DFT results

Bi2S2Se (R-3m, no. 166) was studied in r2SCAN+D3(BJ), where its hole mass (harmonic mean over directions) equals 0.728 m_e.
Within r2SCAN, the (100) facet of LuHOSe (P21/m, no. 11) (d_slab = 15.2 Å) is found to have an electron affinity of 2.71 eV.
Within vdW-DF-cx, RbCd4P2Bi (C2/m) is found to have a density of states within about 0.4 eV of the Fermi level of 0.129 states/eV per atom.
Experiment gives SiC (24-layer polytype, R3m) a volume of 10.37 Å³/atom (diffraction). Within r2SCAN+rVV10, SiC (silicon carbide) (Amm2, no. 38) is found to have a volume of 10.9 Å³ per atom.
A neutral selenium vacancy (V_Se) in a sheet of NiSe2 (nickel diselenide) (supercell of 36 atoms, under selenium-rich conditions) was studied in HSE06, where its formation energy equals 0.84 eV.
The (110) facet of Gd3CuO6 (P-1, no. 2) (d_slab = 11.8 Å) was studied in HISS, where its ionization energy equals 7.10 eV.
The (110) facet of InBN2 (I-42d, no. 122) (d_slab = 6.3 Å) was studied in LDA (remark: doubtful: it includes the strain energy of another functional's geometry), where its surface energy equals 1.54 J/m².
A neutral As interstitial in La2Ir4CuAs3 (P-4m2) (30-atom cell) was studied in r2SCAN, where its density of states within about 0.4 eV of the Fermi level equals 0.498 states/eV per atom.
Mg substituting for In (site 3 of 3) in In6AlSb7 (P1) (1 in 12) was studied in GAM, where its computed gap between filled and empty levels equals 0.000 eV.
Within r2SCAN, the (100) surface of RbLi2F3 (I4/mmm) (3.8 Å film) is found to have an ionization energy of 7.22 eV.
Within r2SCAN, a neutral carbon vacancy (V_C) (site 1 of 6) in Al4Hf2ZrC6 (R3m, no. 160) (52-atom supercell) is found to have a mean outward shift of the defect site's first shell of neighbours of 0.077 Å and a largest shift of a host atom of 0.078 Å.
A neutral hafnium-on-gallium antisite defect (Hf_Ga) in Hf2GaC (R3m, no. 160) (28-atom cell, chemical potentials of the pure elements) was studied in PET-OMat-S (machine-learned potential), where its formation energy equals 1.38 eV.
CaGa4 (P-1, no. 2) was studied in r2SCAN, where its lattice constant a equals 4.323 Å, its lattice constant b equals 4.323 Å and its lattice constant c equals 6.070 Å.
Within HSE06, a (100) film of YFe4Ge2 (about 7 Å thick, with Pb for the outermost Ge) is found to have a density of states within about 0.2 eV of the Fermi level of 0.425 states/eV per atom, a spin polarisation near the Fermi level of -8.12 % and a largest spin moment on one atom of 3.043 μB.
Within HSE06, substitutional vanadium on the germanium site in GeS2 (germanium disulfide) (I-42d, no. 122) (1-in-16 replacement) is found to have a lattice constant a of 5.719 Å, a lattice constant c of 9.078 Å, a mean distance from the doped site to its 4 nearest neighbours of 2.204 Å and a change in volume per atom of 0.297 %.
Within PET-OMat-S+D3(BJ) (machine-learned potential), Zn substituting for Cu in BeCu2SiTe4 (I-42m) (1 in 8) is found to have a substitution energy of -0.03 eV.
The (10-10) surface of TiNi2Si6 (P-3m1) (12.8 Å film) was studied in TM (remark: doubtful: it includes the strain energy of another functional's geometry), where its surface energy equals 1.75 J/m².
The (100) facet of Cd2Hg2ZnTe5 (I-4m2, no. 119) (d_slab = 9.1 Å) was studied in HSE06, where its mean distance to the nearest neighbour equals 2.736 Å, its distance between the film's outermost nuclei equals 7.535 Å and its shortest distance between two atoms equals 2.619 Å.
The (100) surface of Pd2NiF8 (C2/m) (13.4 Å film) was studied in r2SCAN (remark: not the ground state), where its density of states within about 0.2 eV of the Fermi level equals 0.243 states/eV per atom, its spin polarisation near the Fermi level equals 5.82 % and its largest spin moment on one atom equals 1.684 μB.
A sheet of PtSeTe (P-3m1) (1 layer) was studied in vdW-DF-C09, where its ionization energy equals 5.01 eV.
Within r2SCAN, the (100) surface of Ag3Sn (Imm2) (9.4 Å film) is found to have a surface energy of 0.72 J/m².
Within PBEsol, the (001) facet of Y2GeSb (Cmcm, no. 63) (d_slab = 6.1 Å) is found to have a work function of 3.54 eV.
Within HSE06, Ti3GaC (Pm-3m, no. 221) is found to have a density of states within about 0.4 eV of the Fermi level of 0.453 states/eV per atom.
Within r2SCAN, a neutral Li-on-Re antisite in Li2ReO3 (R-3c) (48-atom cell) is found to have a density of states within about 0.4 eV of the Fermi level of 0.167 states/eV per atom, a spin polarisation near the Fermi level of 25.74 %, a net spin moment of the cell of 11.96 μB and a largest spin moment on one atom of 1.757 μB.